## Pb5GeSe6 (#12)
r²SCAN+rVV10 results
ΔE_f: -0.57 eV/atom

## Cu2Si (Cmcm)
r²SCAN results
ΔE_f: 0.02 eV/atom

## Ba8AuGe2 (C2/m)
r²SCAN results
ΔE_f: -0.44 eV/atom

## Cs3PmAc2Te6 (#12)
r²SCAN+rVV10 results
ΔE_f: -1.74 eV/atom

## Cs3TiCl6 (#15)
r²SCAN+U+rVV10 results
ΔE_f: -2.21 eV/atom

## LaY5Sc2 (#55)
r²SCAN results
ΔE_f: 0.07 eV/atom

## SrMgZn2Ge2 (#164)
r²SCAN results
ΔE_f: -0.39 eV/atom

## Ta6NiAu (Pm-3)
r²SCAN results
ΔE_f: -0.05 eV/atom

## NaMoO2(PO4) (#14)
r²SCAN results
ΔE_f: -2.29 eV/atom

## GeO2 (#182)
r²SCAN results
ΔE_f: -1.70 eV/atom
measured: GeO2 (P3121): formation enthalpy = -550 kJ/mol (298 K, thermochemical tables)

## Ba2BiZnO6 (#225)
r²SCAN results
ΔE_f: -1.90 eV/atom

## KLi2VCl6 (#148)
r²SCAN+U+rVV10 results
ΔE_f: -1.88 eV/atom

## YHfCo2 (#123)
r²SCAN results
ΔE_f: -0.26 eV/atom

## OsCl6 (#162)
r²SCAN+rVV10 results
ΔE_f: -0.58 eV/atom

## Li2AgLaI6 (#146)
r²SCAN+rVV10 results
ΔE_f: -1.27 eV/atom

## CaScAu2 (#123)
r²SCAN results
ΔE_f: -0.80 eV/atom

## YV6Ge6 (#191)
r²SCAN results
ΔE_f: -0.47 eV/atom

## Ni5PdPt4 (P4/mmm)
r²SCAN results
ΔE_f: -0.10 eV/atom

## Zr3Zn3O (Fd-3m)
r²SCAN results
ΔE_f: -1.07 eV/atom

## Li2PaTiSe4 (#10)
r²SCAN results
ΔE_f: -1.49 eV/atom

## perovskite SrTaO2N (I4/mcm)
r²SCAN results
ΔE_f: -2.63 eV/atom

## Ba3AgZn (C2/m)
r²SCAN results
ΔE_f: -0.15 eV/atom

## CsRb2KV2O7 (#12)
r²SCAN results
ΔE_f: -2.45 eV/atom

## Sr4Au2O (#139)
r²SCAN results
ΔE_f: -1.27 eV/atom

## La4SiN2 (Cmcm)
r²SCAN results
ΔE_f: -1.09 eV/atom

## UOBr (#166)
r²SCAN+rVV10 results
ΔE_f: -2.69 eV/atom

## La5CuPb3 (#193)
r²SCAN results
ΔE_f: -0.66 eV/atom

## HgCo(SeCN)4 (#82)
r²SCAN results
ΔE_f: 0.24 eV/atom

## Sr4Ti3NbO12 (#229)
r²SCAN+U results
ΔE_f: -3.40 eV/atom

## CsUP3O11 (#14)
r²SCAN results
ΔE_f: -2.63 eV/atom

## Zr5Ga2Sn (#140)
r²SCAN results
ΔE_f: -0.59 eV/atom

## NiPu2ZrS5 (#36)
r²SCAN results
ΔE_f: -1.82 eV/atom